Calculated properties

Within PBE, Fe4Ni (C2/m) (ε_biax = +3% in the (100) plane) is found to have a net magnetic moment of 2.2 μB/atom. In experiments on unstrained Fe0.8Ni0.2 (alloy), the saturation moment per atom is 2.22 μB. Within PBEsol, Pd3Nb2Se8 (Pbam) (remark: doubtful) is found to have a hole mass (harmonic mean over directions) of 0.797 m_e. Within r2SCAN, LiBiO3 (R-3c) (under an applied pressure of 7.5 GPa) is found to have a change in volume of -5.202 %. Within PET-MAD-S 1.6 (machine-learned potential), Au2Bi (Fd-3m) is found to have a longitudinal speed of sound in a polycrystal of 2.999 km/s, a transverse speed of sound in a polycrystal of 1.087 km/s and an elastic Debye temperature of 131.9 K. As measured, Au2Bi (Fd-3m) has a Debye temperature of 153 K (cubic Laves phase, single crystal, calorimetric, low-temperature heat capacity).